Computed values

| compound | symmetry | case | functional | remark | work function [eV] | experiment |
|---|---|---|---|---|---|---|
| orthorhombic scandium monogermanide | Cmcm | (001) facet, 5.6 Å slab | PBE | - | 3.61 | - |
| orthorhombic ScTaAl<sub>2</sub> | Pmn2<sub>1</sub> | (100) facet, 5.7 Å slab | PBE | - | 3.39 | - |
| Li2AgAl | F-43m | (110) surface, 8.8 Å film | PBEsol | - | 3.96 | - |
| Pt2Mo-type VNi<sub>2</sub> | Immm | (001) facet, 11.3 Å slab | PBE | - | 4.88 | - |
| orthorhombic CuSn<sub>4</sub> | Ccce | (010) facet, 12.1 Å slab | PBE+D3(BJ) | - | 3.94 | - |
| tetragonal Ru<sub>2</sub>Al<sub>3</sub> | I4/mmm | (001) facet, 21.4 Å slab | PBEsol | - | 3.32 | - |
| NbSeTe | P63mc | sheet, 3 layers | rev-vdW-DF2 | doubtful | 5.26 | - |
| 3R-Nb<sub>2</sub>CS<sub>2</sub> | - | free-standing 2D crystal, 3-layer-thick film | optB88-vdW | doubtful | 5.87 | - |
| PtCu | - | (11-20) thin film, parent-cubic {110} orientation, thickness of about 10 Å, with replacement of the outermost copper by nickel | AM05 | - | 4.73 | - |
| trigonal titanium disulphide | P-3m1 | free-standing 2D crystal, 1 monolayer | PBE+D3(BJ) | - | 5.71 | - |
| titanium(IV) oxide | - | (110) thin film, approx. thickness 13 Å, S instead of the outermost O | PBE | doubtful | 5.67 | - |
| tetragonal RuNi<sub>2</sub>Si<sub>6</sub> | I4/mmm | (100) facet, 7.8 Å slab | PBEsol | - | 4.87 | - |
| tetragonal RuCuAl<sub>4</sub> | P4/mmm | (101) facet, 10.0 Å slab | r2SCAN | - | 4.31 | - |
| orthorhombic TiMo | Cmmm | (100) facet, 4.8 Å slab | LDA | - | 3.20 | - |
| monoclinic MgLa<sub>6</sub>In | Cm | (010) facet, 3.8 Å slab | PBE | - | 2.91 | - |
| ZrSiC2 | R3m | (11-20) surface, 4.9 Å film | PBEsol | - | 3.65 | - |
| cubic FeW<sub>3</sub> | Fm-3m | (110) facet, 8.7 Å slab | PBEsol | - | 4.89 | - |
| MgAl | R-3m | (10-10) surface, 3.5 Å film | PBEsol | - | 3.79 | - |
| hexagonal Mg<sub>3</sub>Au | P6<sub>3</sub>/mmc | (0001) facet, 8.5 Å slab | r²SCAN+rVV10 | - | 3.33 | - |
| WO2 | - | (100) film, about 10 Å thick, with Se for the outermost O | vdW-DF-cx | - | 4.09 | - |
| Ta2CSe | P-6m2 | (11-20) surface, 4.8 Å film | PBE | - | 3.97 | - |
| Zr2NbC2N | P-3m1 | (10-10) surface, 11.2 Å film | PBE | - | 3.63 | - |
| bcc elemental iron | - | (001) facet, 4.2 Å slab | PBE | - | 3.80 | work function 4.68 eV (bcc, single crystal, (001) face) |
| lanthanum monoselenide | - | (001) thin film, ca. 9 Å thick | PBE | - | 2.36 | - |
| YCI | - | Te substituting for I in a sheet, 1 in 8 | revPBE | doubtful | 4.22 | - |
| fluorite-type cobalt disilicide | - | (111) facet, 15.3 Å slab | optB88-vdW | - | 5.28 | CoSi2 (Fm-3m): work function 4.4 eV |
| tetragonal LaNiBP | P4/nmm | (100) facet, 8.1 Å slab | PBEsol | - | 3.59 | - |
| Cr2SSeTe4V | - | 2D slab | PBEsol | not the ground state; doubtful | 4.93 | - |
| Co2ZrSi2 | I4/mmm | (100) surface, 5.6 Å film | PBEsol | - | 4.57 | - |
| cubic elemental tantalum | Im-3m | (110) facet, 11.6 Å slab | PBE | - | 4.73 | work function 4.8 eV (bcc, (110) face) |
| nickel | - | (0001) thin film, approx. thickness 12 Å, Co instead of the outermost Ni | LDA | - | 5.52 | - |
| orthorhombic MnCoPdNi | Pmm2 | (110) facet, 6.4 Å slab | revPBE | - | 4.46 | - |